First-principles data

Formula  Space group  Case  Theory  Remark  Highest phonon wavenumber at q = 0 (without LO–TO splitting) [cm-1]  experiment
Y₂Co₂CSn₂  #12  -  PET-OMat-S (machine-learned potential)  without LO-TO splitting  927  -
HgMg4S5  I-4  -  PET-OMat-S+D3(BJ) (machine-learned potential)  without LO-TO splitting  356  -
Zr3Ti3Sn2Si  P-62m  -  PET-OMat-S (machine-learned potential)  without LO-TO splitting  421  -
SrNiSeO6  P312  -  DFT-PBEsol  without LO-TO splitting  699  -
MgPdAu6  I4/mmm  -  PET-OMat-S (machine-learned potential)  without LO-TO splitting  233  -
Ga2PAs  P3m1  -  GFN1-xTB (tight binding)  without LO-TO splitting  327  -
Ca3MgC4N8  R-3m  -  DFT-PBEsol  without LO-TO splitting  2076  -
C₂₀H₁₄F₄O₄  #2  under 0.5 GPa pressure  CHGNet 0.3.0+D3(BJ) (machine-learned potential)  without LO-TO splitting  3373  -
Co5AgAl6  Cmmm  -  PET-OMat-S (machine-learned potential)  without LO-TO splitting  368  -
BaCdPt  P4/nmm  -  PET-MAD-S 1.6 (machine-learned potential)  without LO-TO splitting  134  -
Mg2Sc2Ta  I4/mmm  -  PET-MAD-S 1.6 (machine-learned potential)  without LO-TO splitting  242  -
Tl2NiCl5  I4mm  -  HISS  without LO-TO splitting  383  -
CoPt  P-3m1  -  PET-OMat-S (machine-learned potential)  without LO-TO splitting  285  -
NaSrGeNbO₆  #216  -  DFT-PBEsol  without LO-TO splitting  874  -
C₆H₈N₂O₂  #14  -  r2SCAN+D3(BJ)  without LO-TO splitting  3190  -
ordered Mg₀.₂₅Zn₀.₇₅Se  #215  -  DFT-PBEsol  without LO-TO splitting  297  -
Ta₆W₅Ru  #71  -  DFT-PBEsol  without LO-TO splitting  208  -
cubic double perovskite BYNO  -  +2.4% (001) biaxial strain  AM05  without LO-TO splitting  774  unstrained Ba2YNbO6 (Fm-3m): highest zone-centre phonon = 806 cm⁻¹ (powder, Raman)
Ge5SSe4  I4/m  -  PET-OMat-S (machine-learned potential)  without LO-TO splitting  160  -
ordered CdSe₀.₅Te₀.₅  #115  [100] axis strained uniaxially by +2%  CHGNet 0.3.0+D3(BJ) (machine-learned potential)  without LO-TO splitting  136  -
Co₂Ni₂AgAl₅  #10  -  SevenNet-l3i5 (machine-learned potential)  without LO-TO splitting  355  -
MnFe2In3  P4/mmm  -  DFT-r2SCAN  not the ground state; doubtful: it relaxed to a cell whose proportions differ from the given one's by over 8%; without LO-TO splitting  207  -
Sc₄Sb₂BiP  #164  -  DFT-PBEsol  without LO-TO splitting  287  -
RbZn₂Br₅  #5  -  DFT-PBEsol  without LO-TO splitting  253  -
Ta₆V₂Pt  #71  -  DFT-PBEsol  without LO-TO splitting  235  -
RbReO3Cl  P21/m  -  MACE-MPA-0 (machine-learned potential)  doubtful: it relaxed to a cell whose proportions differ from the given one's by over 8%; without LO-TO splitting  974  -
Co₇Ni₂  #162  -  MEAM (force field)  without LO-TO splitting  300  -
CoNi4  I4/m  -  MEAM (force field)  without LO-TO splitting  307  -
LaCoAuGa₂  #129  -  DFT-HSE06  without LO-TO splitting  241  -
Ag4IrCu3  C2/m  -  SevenNet-0 (machine-learned potential)  without LO-TO splitting  224  -
ScZr₇  #71  -  MACE-MPA-0 (machine-learned potential)  without LO-TO splitting  143  -
Cr₂Ni₃Ir₃  #69  -  PET-OMat-S (machine-learned potential)  without LO-TO splitting  260  -